Computed values

* AsIn$_{2}$N (No. 156): GGA-PBEsol density of states within about 0.4 eV of the Fermi level 0.150 states/eV per atom
* S$_{4}$TaW (No. 164), neutral W vacancy, 36-atom cell: PBE+D3(BJ) mean outward shift of the defect site's first shell of neighbours 0.024 Å, largest shift of a host atom 0.314 Å
* HfS$_{2}$Se$_{2}$Ti (No. 10): optB88-vdW calculated band gap 0.00 eV
* GaInS$_{2}$ (No. 164), atomically thin sheet, 3 layers: r2SCAN+D3(BJ) mean distance to the nearest neighbour 2.429 Å, height between the outermost atoms 20.93 Å, mean spacing of the layers 8.015 Å
* HfS$_{2}$Se$_{2}$Zr (No. 6), Se-site Br (next to 2 Hf and 1 Zr), 1 in 8: PET-OMAD-S+D3(BJ) (machine-learned potential) substitution energy -0.78 eV
* In2GaSe2S (Cm), sheet, 2 layers: PBE+D3(BJ) (remark: doubtful) electron affinity 4.35 eV
* GeO$_{8}$Pb$_{2}$Si (No. 47): MACE-MPA-0 (machine-learned potential) formation energy -1.36 eV per atom
* Cd$_{5}$STe$_{4}$ (No. 8): TPSS calculated band gap 0.56 eV
* cubic GaMo$_{4}$Se$_{8}$: GGA-PBEsol volume 19.9 Å³ per atom [experiment: volume 20.28 Å³/atom (300 K, diffraction)]
* InSbSe$_{3}$ (No. 160), atomically thin sheet, 1 layer: DFT-LDA (remark: doubtful) ionization potential 5.89 eV
* FeGa (No. 221): GGA-PBEsol density of states within about 0.4 eV of the Fermi level 1.111 states/eV per atom, spin polarisation near the Fermi level -59.21 %, largest spin moment on one atom 0.713 μB
* MgCuAl2 (Cmcm), (001) surface, 10.6 Å film: BLYP work function 3.63 eV
* LaCu2In (Fm-3m), (110) surface, 7.2 Å film: r²SCAN density of states within about 0.2 eV of the Fermi level 0.616 states/eV per atom
* B$_{4}$P$_{3}$Sb (No. 215): GGA-PBE (remark: doubtful: it includes the strain energy of another functional's geometry) energy of mixing from BP and BSb in the F-43m structure 114.8 meV/atom
* MgO$_{2}$Zn (No. 141), (001) surface plane, 6.4 Å film: DFT-LDA (remark: doubtful: it includes the strain energy of another functional's geometry) surface energy 1.25 J/m²
* HfO$_{4}$Ti (No. 13), (001) surface plane, 7.6 Å film: SevenNet-l3i5 (machine-learned potential) surface energy 1.03 J/m²